Calculated properties

Crystal & Symmetry & Method & Result & experimental value \\
\hline
PtGd & I4_1/amd & r2SCAN & volume 23 Å³ per atom & PtGd (Pnma): volume 22.25 Å³/atom (diffraction) \\
CdCu2BaC6N6 & P1 & a learned potential, which relaxed it where DFT didn't & volume, as a learned potential alone relaxes it 19.78 Å³ per atom; formation energy, as a learned potential alone relaxes it 0.073 eV per atom; energy above rivals, as a learned potential alone relaxes it 306 meV per atom & - \\